Calculated properties

According to HSE06 hybrid DFT, Pb5S4Br2 [C2/m] has a theoretical least direct gap of 1.48 eV.
At the r2SCAN+U level, monoclinic CaNi(SeO₃)₂ [C2/c] shows a density of 3.70 g/cm³.
According to r2SCAN meta-GGA, CdMn6O8 [Fm-3m] has a density of 5.77 g/cm³, an energy above competing phases of 235 meV/atom, a cohesive energy of 4.59 eV/atom and a states at Fermi level of 0.25 per eV per atom.
According to r2SCAN meta-GGA, UNF [P4/nmm] has a net moment of 0.00 μB/atom.
According to DFT (PBE), tetragonal ZnNi₂O₄ [I4₁/amd] has a volume of 10.1 Å³/atom.
At the r2SCAN meta-GGA level, Fe11Co3Zn2 [Pm-3m] shows a theoretical band gap of 0.00 eV.
According to DFT (PBE), LiNbO3-type lithium osmate [R3c] has a volume of 10.0 Å³/atom.
According to r2SCAN meta-GGA, hexagonal Zr₃B₂ [P6₃/mmc] has a volume of 15.8 Å³/atom.
According to r2SCAN meta-GGA, Eu2Ir9B6 [P6/mmm] has a largest atomic moment of 6.58 μB, a magnetisation of 0.64 T, a size of the spin polarisation at Fermi level of 71 % and a lead of parallel spins over the best other order of 1 meV per magnetic atom.
According to r2SCAN meta-GGA, orthorhombic UPtSi [Pnma] (ISPIN = 1) has an energy of formation of -0.65 eV/atom.
At the DD-r2SCANH with spin-orbit coupling level, sulvanite-type copper niobium sulfide shows a theoretical band gap of 2.83 eV.
At the r2SCAN meta-GGA level, monoclinic GdTaVO₆ [P2₁] shows a theoretical band gap of 0.55 eV.
At the r2SCAN+rVV10 level, orthorhombic Cs₂MoO₂F₄ [Imm2] shows a density of 4.28 g/cm³, an energy above competing phases of 23 meV/atom and a cohesive energy of 4.69 eV/atom.
At the r2SCAN meta-GGA level, CuFe5O8 [F-43m] shows an energy of formation of -1.50 eV/atom.
At the r2SCAN meta-GGA level, tetragonal sodium aluminum hydride [I4₁/amd] shows a volume of 12.7 Å³/atom. Experimentally, NaAlH4 (I41/a) has a volume of 11.92 Å³/atom (diffraction).
According to PBE force theorem, mean field, half-Heusler TiFeSb (transition: Curie) has a mean-field Curie temperature by the force theorem of 424 K.